hybrid DFT (HSE06) predicts that lanthanum sesquioxide (La2O3) (Cmc21) has an ω_max(Γ) in HSE06 without LO-TO splitting of 559 cm-1. Experiment gives La2O3 (P-3m1) a highest zone-centre phonon of 408 cm⁻¹ (single crystal, Raman spectroscopy).
hybrid DFT (HSE06) predicts that Hf6CI12 (R-3) has an ω_max(Γ) in HSE06 without LO-TO splitting of 667 cm-1.
hybrid DFT (HSE06) gives lithium magnesium fluoride (Li2MgF4) (R-3m) an ω_max(Γ) in HSE06 without LO-TO splitting of 522 cm-1, a HSE06 IIR of the most intense line of 759 km/mol per formula unit, a volume-normalised total infrared band strength at the HSE06 level of 27.48 km/mol per Å³ and a HSE06 IR intensity ratio I_max/ΣI of 38 %.
hybrid DFT (HSE06) predicts that sodium zinc fluoride (Na2ZnF4) (Pbam) has an ω_max(Γ) in HSE06 without LO-TO splitting of 439 cm-1, a HSE06 IIR of the most intense line of 427 km/mol per formula unit, a volume-normalised total infrared band strength at the HSE06 level of 13.95 km/mol per Å³, a HSE06 IR intensity ratio I_max/ΣI of 36 % and a frequency ω of the mode with the highest IR intensity at the HSE06 level of 234 cm-1.
hybrid DFT (HSE06) predicts that K3Ni2SbO6 (P6322) has an ω_max(Γ) in HSE06 without LO-TO splitting of 625 cm-1.